{"compound": "FeBr2 (iron dibromide)", "system": "atomically thin sheet, +3% biaxial strain in its plane", "method": "MACE-MPA-0 (machine-learned potential)", "lowest zone-center optical phonon frequency (negative if imaginary) [cm-1]": 76.25}
{"compound": "delta′-dititanium nitride", "space_group": "I4_1/amd, no. 141", "method": "GFN1-xTB (tight binding)", "mean atomic volume [A^3/atom]": 12.3, "experiment": "volume 12.58 Å³/atom (diffraction)"}